Calculations on Hg7In [Fm-3m] with HSE06 yield a calculated energy gap of 0.00 eV.

Calculations on Al6 Co1 Ti1 [P-6m2] with r2SCAN yield an average DOS within approximately ±0.2 eV of the Fermi level of 0.402 states/eV per atom.

With GW (G₀W₀@r²SCAN), we obtain for Bi1 Cu1 O8 W2 [P1] (at p = 5 GPa) a calculated energy gap of 1.69 eV. Experimentally, Bi1 Cu1 O8 W2 (P1) at ambient pressure has a band gap of 1.97 eV (powder, band-edge photoluminescence).

With PET-OMat-S (machine-learned potential), we obtain for BaCo2Si [P63/mmc] (-3.6% biaxial strain in the (0001) plane) an elastic strain energy of 35.31 meV per atom and a half-trace of the in-plane stress tensor (compression negative) of -8.113 GPa.

Calculations on Cs1 N2 Sb1 [Fd-3m] (at p = 1 GPa) with LC-ωPBE yield a calculated minimum direct energy gap of 7.265 eV.

With TM, we obtain for TiAg5 [P4/mmm] a net magnetic moment μ of 0.19 μB/atom.

Calculations on CaCu4SbAs [Cmmm] (at 12 GPa) with OFR2 yield an average DOS within approximately ±0.4 eV of the Fermi level of 0.221 states/eV per atom.

With PET-OMat-S+D3(BJ) (machine-learned potential), we obtain for Hg3 S2 Se1 [P6_3mc] a volume of 27.1 A^3/atom.

Calculations on Pt3 Se4 [R-3m] (at p = 1 GPa) with r2SCAN yield an average DOS within approximately ±0.2 eV of the Fermi level of 0.312 states/eV per atom.

With HSE06, we obtain for MnPt4Ni4 [I4/mmm] a calculated energy gap of 0.00 eV.

Calculations on Li6Pb4TaNbN8 [C2] with PET-MAD-S 1.6 (machine-learned potential) yield a lowest optical phonon frequency at Γ (imaginary shown as negative) of 36.16 cm^-1.

With DD-PBE0, we obtain for C6H14N2 [P2_1/c] ((001) plane strained biaxially by +0.75%) a calculated energy gap of 7.84 eV.